crystal & space group & theory & remark & result & expt. \\
\hline
monoclinic TaNi3 & - & r²SCAN-L & - & unit cell dimension a 4.530 Å; unit-cell parameter b 5.111 Å; cell length c 8.619 Å; β angle 100.82 degrees & a = 4.532, b = 5.125, c = 8.632 Å (quoted cell, on the paper's own axes) \\
cesium thiocyanate & Pnma & SCAN & - & unit cell dimension a 8.010 Å; unit-cell parameter b 6.265 Å; cell length c 8.369 Å & a = 7.978, b = 6.332, c = 8.332 Å (diffraction, on the paper's own axes) \\
C14 ScMn2 & - & DFT-PBEsol & - & Mn spin moment 0.87 μ_B & - \\
rock-salt potassium chloride & Fm-3m & revPBE+D3 & of the electrons alone, at long wavelengths & refractive index n 1.51; Δn 0.000 & refractive index 1.454 (at 10600 nm) \\